Computed values

At the DFT (LDA) level, the (010) surface of InAl5 in C2/m (18.2 Å film) (remark: doubtful) shows a density of states within about 0.2 eV of the Fermi level of 0.420 states/eV per atom.

At the B3LYP level, a neutral barium self-interstitial in tetragonal barium zirconium tin oxide Ba₂ZrSnO₆ in P4/mmm, #123 (simulation box of 30 atoms) shows a theoretical widest gap near the Fermi level of 2.727 eV and a theoretical gap between filled and empty levels of 0.595 eV. Experimentally, undoped BaZr0.5Sn0.5O3 (alloy, Pm-3m) has a band gap of 4.2 eV (UV-vis diffuse reflectance at room temperature).

At the DFT-PBE level, the (112̄0) surface plane of trigonal ZnHgSSe in P3m1, #156 (film 4.1 angstroms in thickness) shows an ionization energy of 5.99 eV.

According to DFT (LDA), the (100) surface of RhAuPb4 in I422 (7.0 Å film) (remark: doubtful: the average over energy may be far from the value at the Fermi level itself, and can even change the other way) has a density of states within about 0.2 eV of the Fermi level of 0.515 states/eV per atom.

At the DFT-PBE level, antimony incorporated on the silicon sublattice (site 5 of 8) in trigonal SnGe₃Si₈ in P3m1, #156 (1 out of 24) shows a theoretical gap between filled and empty levels of 0.000 eV.

At the MACE-MPA-0 (machine-learned potential) level, the (11-20) surface of HgZnTe2 in R3m (4.4 Å film) shows a surface energy of 0.10 J/m2.

According to GFN1-xTB (tight binding), a neutral vacancy on the silicon sublattice (site 1 of 5) in monoclinic Ge₇Si₅ in Cm, #8 (simulation box of 36 atoms) has a theoretical gap between filled and empty levels of 0.000 eV.

According to MACE-MPA-0 (machine-learned potential), the (110) surface plane of orthorhombic Cu-Al compound CuAl₇ in Pmmm, #47 (film 9.1 angstroms in thickness) has a surface energy of 0.73 J/m2.